First-principles data

Compound & Symmetry & Case & Theory & Remark & Vacuum work function [eV] & measured \\
\hline
SrPdP(11-20) & P63/mmc, hexagonal & 4.1 Å film & PBEsol & - & 3.23 & - \\
Ru4Ni(010) & Immm, orthorhombic & 3.7 Å film & r²SCAN & - & 4.84 & - \\
Y3NiSn5(10-10) & P-62m, hexagonal & 13.3 Å film & r2SCAN+rVV10 & - & 3.34 & - \\
Y3Ag2In(110) & P4/mmm, tetragonal & 7.6 Å film & PBEsol & - & 3.48 & - \\
RuRh4Al5(110) & P4/mmm, tetragonal & 4.2 Å film & HSE06 & - & 4.77 & - \\
YIrPtSi2(100) & P4/nmm, tetragonal & 10.2 Å film & HSE12 & doubtful & 4.50 & - \\
Sc3MnC3(001) & Cmcm, orthorhombic & 4.7 Å film & HSE06 & - & 3.35 & - \\
Au2In & I4/mcm & (101) surface, 13.6 Å film & PBEsol & - & 4.67 & - \\
Mn2Fe3Co2(110) & C2/m, monoclinic & 3.8 Å film & HSE06 & - & 3.77 & - \\
Ti3AgTe6(11-20) & R-3, rhombohedral & 9.8 Å film & HSE12s & - & 5.00 & - \\
Pt5Ag4(110) & I4/mmm, tetragonal & 12.0 Å film & r2SCAN+SOC & - & 4.84 & - \\
Hf6CoPd2 & Amm2 & (010) surface, 20.6 Å film & BEEF-vdW & - & 4.34 & - \\
CrMnRuSb & F-43m & (110) surface, 6.5 Å film & PBEsol & - & 4.42 & - \\
Ta3W4Mo(110) & P4/mmm, tetragonal & 9.0 Å film & PBEsol & - & 4.79 & - \\
ZrPdAg(10-10) & P63/mmc, hexagonal & 12.3 Å film & HSE12s & - & 3.26 & - \\
AuCu2Zn & I-4m2 & (100) surface, 9.4 Å film & HSE06 & - & 4.35 & - \\
L12 PtNi3(311) & Pm-3m, cubic & 5.4 Å film & HSE06 & doubtful & 4.47 & - \\
ScAu5(010) & C2/m, monoclinic & 6.1 Å film & HSE06 & - & 4.49 & - \\
Mg4Ag3Sn & R-3m & (11-20) surface, 7.1 Å film & HSEsol & - & 3.93 & - \\
MgNi5 & - & (010) film, about 11 Å thick, with Au for the outermost Ni & PBEsol & - & 5.24 & - \\
Zr3S(100) & I-4, tetragonal & 10.7 Å film & r²SCAN & - & 3.30 & - \\
ZrSe2 & P-6m2, hexagonal & free-standing 2D crystal, 5 layers & LDA & doubtful & 5.92 & ZrSe2 (P-3m1): work function = 5.22 eV (single crystal, (001) face, photoemission) \\
RuFeSi(100) & Cmcm, orthorhombic & 5.7 Å film & PBEsol & - & 4.94 & - \\
Sc2Co2Zn(100) & Immm, orthorhombic & 9.8 Å film & rev-vdW-DF2 & - & 4.05 & - \\